Simulation summary

| Crystal | Space group | Case | measured | Method | Remark | Result |
|---|---|---|---|---|---|---|
| SnSi3Ge4 | P3m1 | at 1.5 gigapascals | - | DFT (r2SCAN) | - | D(E) averaged from about 0.2 eV below to about 0.2 eV above E_F 0.078 states/eV per atom |
| Fe6Co3Si2Ge | C2/m | - | - | DFT-PBEsol | doubtful: it relaxed to a cell whose proportions differ from the given one's by over 8% | magnetic moment per atom 1.23 μ_B/atom |
| Sc2TeSe | R-3m | - | - | DFT-PBEsol | - | volume 22.0 Å^3/atom |
| LaYSeTe | R3m | - | - | hybrid DFT (HSE06) | - | calculated band gap 0.00 eV |
| Sn2TaNbO7 | Cm | +1% uniaxial strain parallel to [001] | - | optB86b-vdW | - | calculated band gap 1.79 eV |
| NbCoPtSi2 | I-4m2 | - | - | PET-OMat-S (machine-learned potential) | - | frequency of the lowest Γ-point optical mode (negative values denote imaginary frequencies) 93.58 cm-1 |
| Zr2PdP3 | P-4m2 | - | - | hybrid DFT (HSE06) | - | volume 17.1 Å^3/atom |
| Zn7S3Te4 | Imm2 | - | - | DD-r2SCANH | - | calculated band gap 1.74 eV |
| GaSc2In3N6 | P3m1 | - | - | r2SCAN+rVV10 | doubtful | hole eff. mass (directional harmonic avg.) 0.496 m₀ |
| α-SnS | Pnma | +2.4% biaxial strain in the (010) plane | - | PET-OMat-S (machine-learned potential) | without LO-TO splitting | highest optical phonon frequency at Γ 275 cm-1 |
| Ti5C2N3 | P-6m2 | - | - | PET-OMat-S (machine-learned potential) | without LO-TO splitting | highest optical phonon frequency at Γ 665 cm-1 |
| SnSi3 | P-6m2 | +0.5% uniaxial strain parallel to [0001] | - | mBEEF | - | E_strain 0.378 meV atom⁻¹; uniaxial tensile stress (negative in compression) 0.941 GPa |
| AuGaTe2 | P1 | - | - | rVV10 | - | volume 30.5 Å^3/atom |
| zinc-blende gallium monoarsenide | F-43m | shear strain of +2.25% between the [001] and [110] directions | - | hybrid DFT (HSE06) | - | average nearest-neighbor distance 2.449 angstrom; shortest bond length from As to its first coordination sphere 2.449 angstrom; longest As–X distance (X = first-shell neighbor) 2.473 angstrom |
| SrRuRhP2 | I-4m2 | - | - | LAK | - | formation energy -1.04 eV atom⁻¹ |
| vacancy-ordered double perovskite Rb2SnCl6 | Fm-3m | +1% uniaxial strain along [001] | Rb2SnCl6 (Fm-3m): highest zone-centre phonon = 318 cm⁻¹ (at room temperature, by Raman spectroscopy, on small crystals) | DFT-PBEsol | without LO-TO splitting | highest optical phonon frequency at Γ 301 cm-1 |
| Zr6Ti4CuAg | I4/mmm | - | - | hybrid DFT (HSE06) | - | D(E) averaged from about 0.4 eV below to about 0.4 eV above E_F 0.823 states/eV per atom |
| Ba2CdTeO6 | R-3 | +1.2% biaxial strain in the (0001) plane | - | r2SCAN+D3(BJ)-ATM | - | frequency of the lowest Γ-point optical mode (negative values denote imaginary frequencies) 59.29 cm-1; average electronic part of the relative permittivity 4.133; polarization-averaged long-wavelength refractive index 2.033 |
| 3R-moly disulfide | - | +1.5% uniaxial strain parallel to [11-20] | unstrained MoS2 (P63/mmc): highest zone-centre phonon = 470 cm⁻¹ (300 K, infrared reflectivity) | BEEF-vdW | without LO-TO splitting | highest optical phonon frequency at Γ 450 cm-1 |
| Ga2Se2Te | I4_1md | - | - | DSH | - | calculated band gap 3.05 eV |
| CaAl2Si2-type BaCd2As2 | P-3m1 | - | band gap = 0.73 eV (powder, photoluminescence) | r2SCANh | - | calculated direct gap E_g,dir 1.141 eV |
| Au2CdSiSe3Te | Cm | - | - | DFT-PBEsol | - | volume 25.1 Å^3/atom |
| InSbS4 | C2/m | - | - | PET-OMAD-S (machine-learned potential) | - | formation energy -0.30 eV atom⁻¹ |
| SrBiO3 | R3 | - | - | DFT (r2SCAN) | - | average electronic part of the relative permittivity 4.510; polarization-averaged long-wavelength refractive index 2.124; Δn (n_e − n_o) 0.017 |
| Pb2Sn2Se2STe | Cm | +3% equibiaxial strain in (001), other strain components zero | - | DFT (r2SCAN) | - | calculated direct gap E_g,dir 0.677 eV |
| ZrTaAlC | P-6m2 | - | - | DFT-PBEsol | - | B_0 168 GPa |
| In2GaNAs2 | Imm2 | - | - | DFT-PBEsol | - | calculated band gap 0.00 eV |
| LuAlTa2O8 | Cmmm | - | - | MS1 | - | calculated direct gap E_g,dir 2.748 eV |
| ScInS2 | P6_3/mmc | under biaxial strain of -4.5% in the (0001) plane | - | r2SCAN+rVV10 | - | E_strain 36.16 meV atom⁻¹; average in-plane stress (tensile positive) -6.068 GPa |
| LiTaIrAl | F-43m | - | - | vdW-DF-cx | - | volume 14.4 Å^3/atom |
| Mo2SiP | P4mm | - | - | PET-OMat-S (machine-learned potential) | - | stiffness matrix element C44 146.2 GPa; isotropic Poisson ratio (VRH) 0.222; polycrystalline P-wave velocity 7.381 km s⁻¹; polycrystalline transverse sound velocity 4.411 km s⁻¹; Debye temperature derived from elastic moduli 603.5 K |
| MnCuF6 | R-3 | in the MnAgF6 lattice | - | DFT-PBEsol | doubtful: the cells may be in different spin or electronic states, so their differences needn't come from the stated change; without LO-TO splitting | highest optical phonon frequency at Γ 568 cm-1 |